Formula  Symmetry  System  Theory  Remark  Calculated VBM–CBM gap [eV]  expt.
RhPt2Al3  P4/mmm  (110) surface, 8.2 Å film  v2-sregTM  -  0.00  -
Fe₅Co₃PtNi  P4mm  -  HSE06 hybrid DFT  -  0.00  -
ZrBi (001)  P4/nmm  18.8 Å film  HSE06 hybrid DFT  -  0.00  -
SrCa₃Ge₂O₈  Amm2  -  HSE06 hybrid DFT  -  4.95  -
WAl₃  Fmmm  -  HSE06 hybrid DFT  -  0.00  -
Cd₃Zn₂Se₂Te₃ (100)  Imm2  8.7 Å film  r2SCAN+rVV10  -  1.73  -
KICl₂ (112̄0)  P6₃/mmc  12.5 Å film  DFT (PBEsol)  -  2.04  -
Hf₂CSe  P6₃/mmc  -  rev-vdW-DF2  -  0.00  -
PtAgCu₂ (110)  P4/mmm  5.9 Å film  HISS  -  0.00  -
Ag₃Te (100)  I4/mmm  6.4 Å film  HSE06 hybrid DFT  -  0.00  -
Nb3Ru  Cmcm  (110) surface, 10.4 Å film  r2SCAN meta-GGA  -  0.00  -
SrPt₂CuSi₂ (101̄0)  P3̄m1  7.2 Å film  HSEsol  -  0.00  -
ZrAgAl  I4mm  -  HSE06 hybrid DFT  -  0.00  -
Na₃Ca₃Sb₂Bi  P6̄2m  -  r2SCAN meta-GGA  -  1.10  -
Ca₂Pd₂Au₃ (001)  C2/m  12.8 Å film  DFT-LDA  -  0.00  -
Rh₂ZnSn₄ (101̄1)  R3̄m  11.1 Å film  r2SCAN+D3(BJ)-ATM  -  0.00  -
La₄BiP₂Te  P2/m  -  r2SCAN+SOC  -  0.00  -
MgSc₂Zn (110)  P4/mmm  7.0 Å film  HSE06 hybrid DFT  -  0.00  -
SrMgZn2Ge2  -  (11-20) film, about 9 Å thick (on the ordered crystal's own axes), with Ag for the outermost Zn  HSE06 hybrid DFT  -  0.00  -
LuGaO₃  R3̄c  -  DFT (PBEsol)  -  3.75  -
Hf₂Nb₃C₂N₃ (100)  C2/m  13.8 Å film  DFT (PBEsol)  -  0.00  -
EuHg₃  -  (0001) surface slab, about 8 Å thick  HSE06 hybrid DFT  not the ground state  0.00  -
Li₃Ta₂NbCo₃Al₃  Imm2  -  evGW0@PBEsol  -  0.77  -
Ca₂Zn₃In  Cm  -  HSEsol  -  0.00  -
Nb3WMo2  -  (010) film, about 8 Å thick ({100} on the underlying tetragonal axes)  HISS  -  0.00  -
MgRuGa (100)  Amm2  14.7 Å film  HSE06 hybrid DFT  -  0.00  -
CdCN₂  R3̄m  -  HSE06 hybrid DFT  -  3.63  -
ZrScTi₂Ni₈Al₄  I4/mmm  -  DFT (PBEsol)  -  0.00  -
Ca₂Ga₃Al (010)  Cm  9.0 Å film  r2SCAN meta-GGA  -  0.00  -
K₂AsPH₂  P1  -  r2SCAN50  -  4.64  -
Ga2PAs  P21/m  (010) surface, 5.9 Å film  HSE12  -  0.80  bulk Ga2PAs (alloy, F-43m): band gap 2.0 eV (300 K)
γ′-GaSe  R-3m  sheet, 3 layers  HSE12s  -  2.18  GaSe (trilayer, P-6m2): band gap 2.3 eV (few layers, film, 3 layers, scanning tunnelling spectroscopy)